Within HSE06, CdZn₄Se₄Te in R3m (-1% equibiaxial strain in (0001)) is found to have a calculated minimum direct band gap of 0.633 eV, an E_strained − E_unstrained of 1.947 meV/atom and an average in-plane normal stress (+ tensile, − compressive) of -1.113 GPa.

Within TPSSh, Mg₄Bi₂O in I4/mmm is found to have a calculated minimum direct band gap of 1.171 eV.

Within PBEsol+D3(BJ), C₁₆H₈F₆O₆S₂ in P1̄ (at a pressure of 3 GPa) is found to have a calculated minimum direct band gap of 1.789 eV.

Sr₃Al₃Ge₂TaO₁₄ in P321 (constrained to the Sr₃Ga₃Ge₂TaO₁₄ lattice) was studied in WC, where its calculated minimum direct band gap equals 3.990 eV.

Within LDA, β-indium(II) selenide in P6₃/mmc (+1% strain applied along the [0001] axis) is found to have a calculated minimum direct band gap of 0.291 eV. Experiment gives InSe (P63/mmc) a band gap of 1.34 eV (as the energy of the lowest free exciton, at 17 K, by optical absorption, on a single crystal).

Zn₂GeSiN₄ in I4̄ was studied in r2SCAN, where its calculated minimum direct band gap equals 3.030 eV.

C8H9NSe in P-1 (+1.5% biaxial strain in the (001) plane) was studied in r2SCAN+D3(BJ), where its calculated minimum direct band gap equals 2.249 eV.

Within HSE06, MgCu2SiSe4 in Pmn21 (-0.5% uniaxial strain along [010]) is found to have a calculated minimum direct band gap of 2.156 eV.